SrV2O6 [C2/m], (010) surface, 5.4 Å film; HSE06; theoretical minimum vertical band gap 3.747 eV
AlIn2PSb2 (1 0 0) surface [I-4m2], 4.4 Å film; PBEsol; E_vac − E_CBM 3.99 eV
BiMgS2Br (1 0 0) surface [C2/m], 6.3 Å film; HSE06+BSE; electron–hole binding energy of the lowest direct excitonic state 1.107 eV; first bright exciton energy E_X 1.185 eV
Pt3Ge2 [Cmcm], Zr-for-Pt substitution (Zr_{Pt}) (10-fold site), 1 in 18; MACE-MPA-0 (machine-learned potential); ΔE_sub -0.55 eV
HfCa6Se8 [Fm-3m]; HSE06; average electron effective mass 0.54 m_e
Ti2NiFeO6 [R3]; AM05+U; highest spin magnetic moment among all atomic sites 3.730 Bohr magnetons
Y8Bi2Te3S3 [C2/m]; SevenNet-0 (machine-learned potential); max. Γ phonon freq. (computed cell) 272.9 cm-1; formation energy referenced to the Cmmm phases of Y4BiTe3 and Y4BiS3 52.80 meV per atom
Sr6AgCu [P-31c], Cd substituting for Ag, 1 in 4; HSE06; N(E) within ~0.4 eV of E_F 0.813 states/eV per atom
Hf3TaRh2 [P4/mmm]; PET-MAD-S 1.6 (machine-learned potential); shear modulus (VRH average) 41.46 GPa; E_Hill 113.6 GPa; elastic modulus C11 183.9 GPa; elastic modulus C12 157.7 GPa; elastic modulus C13 112.3 GPa; elastic modulus C33 183.4 GPa
skippenite (Bi2Se2Te) [R-3m], S-for-Se substitution (S_{Se}), 1 in 14; HSE06+D3(BJ); theoretical maximum gap around the Fermi energy 1.191 eV; theoretical energy gap between occupied and unoccupied states 1.191 eV; vs expt.: undoped Bi2Se2Te (alloy, R-3m): band gap 0.25 eV (ARPES at 10-80 K)
Cd2ZnSeTe2 [Cmc21], (100) surface, 19.8 Å film; PBEsol; theoretical minimum vertical band gap 1.200 eV
IrTi3O (1 1 0) surface [Cmcm], 11.4 Å film; HSE06 (remark: doubtful: it includes the strain energy of another functional's geometry); γ_surf 2.27 J m-2
TiHf2Se4Te2 [C2/m], Y-for-Hf substitution (Y_{Hf}), 1 in 6; rev-vdW-DF2 (remark: doubtful: it includes the strain energy of another functional's geometry); ΔE_sub -0.41 eV
AuGeTe4, film, in (100) orientation,, about 10 Å thick (on the ordered crystal's own axes); PBEsol; vacuum work function 4.83 eV
PdTiTe4 [P-3m1], neutral Te-on-Pd antisite defect (Te_{Pd}), 24-atom cell; r²SCAN+rVV10; mean outward NN displacement Δr around the defect 0.255 Å; maximum change in position of a host atom 0.258 Å
MnMg3O4 [Cmmm], neutral Mn vacancy (V_{Mn}), 32-atom cell; WC; cell spin magnetic moment 4.982 Bohr magnetons; highest spin magnetic moment among all atomic sites 4.274 Bohr magnetons